First-principles data

When YGe2TaO8 [I-4] is calculated with DFT (PBEsol), the second-order elastic constant C44 is 66.92 GPa, the Poisson's ratio from the Hill-averaged bulk and shear moduli is 0.324, the longitudinal wave velocity of the polycrystalline aggregate is 6.768 km/s, the isotropic aggregate VS is 3.452 km/s and the Debye temperature ΘD from the average sound velocity is 525.6 K.
When Zn4Hg4S4TeSe3 [P3m1] is calculated with Stillinger-Weber (force field), the second-order elastic constant C44 is 24.53 GPa, the highest Γ-point phonon frequency of the simulation cell is 406.5 1/cm and the formation energy referenced to the P3m1 phases of ZnHgSSe and ZnHgSTe is 1.831 meV/atom.
When TaNbSi [P3m1] is calculated with MACE-MPA-0 (machine-learned potential), the second-order elastic constant C44 is 44.15 GPa, the Poisson's ratio from the Hill-averaged bulk and shear moduli is 0.415, the longitudinal wave velocity of the polycrystalline aggregate is 4.371 km/s, the isotropic aggregate VS is 1.663 km/s and the Debye temperature ΘD from the average sound velocity is 217.5 K.
We ran PET-OMat-S+D3(BJ) (machine-learned potential) on BiSbTe2Se [R3m] and found that its second-order elastic constant C44 is 24.61 GPa, its highest Γ-point phonon frequency of the simulation cell is 169.2 1/cm, its formation energy referenced to the R3m phases of BiSbTe3 and BiSbSe3 is 7.964 meV/atom and its Poisson's ratio from the Hill-averaged bulk and shear moduli is 0.283.
When MgCdZn2S4 [P3m1] is calculated with PET-OMat-S (machine-learned potential), the second-order elastic constant C44 is 18.94 GPa, the Poisson's ratio from the Hill-averaged bulk and shear moduli is 0.330, the longitudinal wave velocity of the polycrystalline aggregate is 4.953 km/s, the isotropic aggregate VS is 2.493 km/s and the Debye temperature ΘD from the average sound velocity is 295.4 K.
We ran PET-OMat-S (machine-learned potential) on Ti5C2N3 [R-3m] and found that its second-order elastic constant C44 is 179.0 GPa and its Poisson's ratio from the Hill-averaged bulk and shear moduli is 0.218. Experiment gives Ti5C2N3 (alloy, Fm-3m) a Poisson's ratio of 0.212 (298 K, sound velocity).
When ordered InAs0.8Sb0.2 [I-4m2] is calculated with MACE-MPA-0 (machine-learned potential), the second-order elastic constant C44 is 28.21 GPa, the Poisson's ratio from the Hill-averaged bulk and shear moduli is 0.326, the HV (empirical estimate) is 2.896 GPa, the longitudinal wave velocity of the polycrystalline aggregate is 3.735 km/s, the isotropic aggregate VS is 1.896 km/s and the Debye temperature ΘD from the average sound velocity is 201.4 K.
We ran PET-MAD-S 1.6 (machine-learned potential) on InGaNAs [P3m1] and found that its second-order elastic constant C44 is 34.31 GPa.
We ran MACE-MPA-0 (machine-learned potential) on Ca2TiRuO6 [P4/mmm] and found that its second-order elastic constant C44 is 55.86 GPa.
We ran DFT (PBE) on trigonal LiNbO3 and found that its second-order elastic constant C44 is 46.79 GPa, its Poisson's ratio from the Hill-averaged bulk and shear moduli is 0.272, its longitudinal wave velocity of the polycrystalline aggregate is 6.291 km/s, its isotropic aggregate VS is 3.522 km/s and its Debye temperature ΘD from the average sound velocity is 526.8 K. Measurements on it find a C44 of 59.65 GPa (single crystal, 299 K), a Poisson's ratio of 0.258 (trigonal, single crystal, 293 K, Hill average of single-crystal constants, adiabatic, resonance), a longitudinal speed of sound of 6.57 km/s (acoustic velocity for backward Brillouin scattering), a transverse speed of sound of 3600 m/s (single crystal, quasi-shear wave, about 5 deg from Z axis in Y-Z plane) and a Debye temperature of 503 K (diffraction, niobium-rich crystal, X-ray Debye-Waller factor).
When AgCuAl [Imm2] is calculated with MACE-MPA-0 (machine-learned potential), the second-order elastic constant C44 is 63.02 GPa and the Poisson's ratio from the Hill-averaged bulk and shear moduli is 0.394.
When Ca2NbTiO6 [P4/mmm] is calculated with SevenNet-l3i5 (machine-learned potential), the second-order elastic constant C44 is 51.96 GPa, the highest Γ-point phonon frequency of the simulation cell is 743.3 1/cm, the Poisson's ratio from the Hill-averaged bulk and shear moduli is 0.316, the longitudinal wave velocity of the polycrystalline aggregate is 8.044 km/s, the isotropic aggregate VS is 4.169 km/s and the Debye temperature ΘD from the average sound velocity is 597.7 K.
When Ta2AsP [P-6m2] is calculated with SevenNet-l3i5 (machine-learned potential), the second-order elastic constant C44 is 142.0 GPa.
When NaScNCl [R3m] is calculated with DFT (PBEsol), the second-order elastic constant C44 is 30.42 GPa, the Poisson's ratio from the Hill-averaged bulk and shear moduli is 0.241, the longitudinal wave velocity of the polycrystalline aggregate is 6.512 km/s, the isotropic aggregate VS is 3.804 km/s and the Debye temperature ΘD from the average sound velocity is 501.1 K.
We ran SevenNet-0 (machine-learned potential) on LaNi2SiGe [I4mm] and found that its second-order elastic constant C44 is 38.96 GPa, its Poisson's ratio from the Hill-averaged bulk and shear moduli is 0.356, its longitudinal wave velocity of the polycrystalline aggregate is 4.786 km/s, its isotropic aggregate VS is 2.264 km/s and its Debye temperature ΘD from the average sound velocity is 295.6 K.
We ran SevenNet-0 (machine-learned potential) on Ca3Ag3As2P [P-62m] and found that its second-order elastic constant C44 is 22.11 GPa, its highest Γ-point phonon frequency of the simulation cell is 187.7 1/cm, its formation energy referenced to the P-62m phases of CaAgAs and CaAgP is 7.196 meV/atom, its Poisson's ratio from the Hill-averaged bulk and shear moduli is 0.330, its longitudinal wave velocity of the polycrystalline aggregate is 4.006 km/s and its isotropic aggregate VS is 2.017 km/s.